Crystal & Space group & Theory & Remark & Formation energy [eV atom⁻¹] & measured \\
\hline
tetragonal CoNiSi4 & P4/mmm & DFT (LDA) & doubtful: it includes the strain energy of another functional's geometry & -0.47 & - \\
rhombohedral BiCr2O6Sb & R3 & DFT-PBE & - & -1.41 & - \\
tetragonal magnesium hafnate & I4/mcm & DFT-r2SCAN & doubtful: it includes the strain energy of another functional's geometry & -3.18 & - \\
orthorhombic Al2N4ScY & Cmmm & DFT-PBE & - & -1.19 & - \\
BiLaO3 & R3c & DFT-r2SCAN & doubtful: it includes the strain energy of another functional's geometry & -2.52 & - \\
trigonal strontium cerate & P3m1 & DFT-PBE & - & -3.09 & SrCeO3 (Pnma): formation enthalpy = -1687 kJ/mol (298.15 K, solution calorimetry in HCl + KI) \\
wurtzite zinc telluride & P6_3mc & SevenNet-l3i5 (machine-learned potential) & - & -0.48 & ZnTe (F-43m): formation enthalpy = -28.1 kcal/mol (298 K) \\
monoclinic ordered Sn0.25Ge0.75O2 & P2 & r2SCAN+rVV10 & doubtful: it includes the strain energy of another functional's geometry & -1.91 & - \\